In2GaP3 (P3m1), +0.5% biaxial strain in the (0001) plane / DFT (PBEsol) / volume 24 Å³/atom
monoclinic ordered Ga$_{0.25}$Al$_{0.75}$Sb (#8) / DFT (PBEsol) / volume 29 Å³/atom
triclinic Li4 O5 Te1 (#2), biaxial ε$_{∥}$ = -4.5%, (010) plane / DFT (PBEsol) / volume 9 Å³/atom [observed: unstrained Li4 O5 Te1 (P-1): volume = 9.12 Å³/atom (diffraction)]
tetragonal ordered CuS$_{0.5}$Se$_{0.5}$ (#99) / rev-vdW-DF2 (remark: doubtful) / volume 18 Å³/atom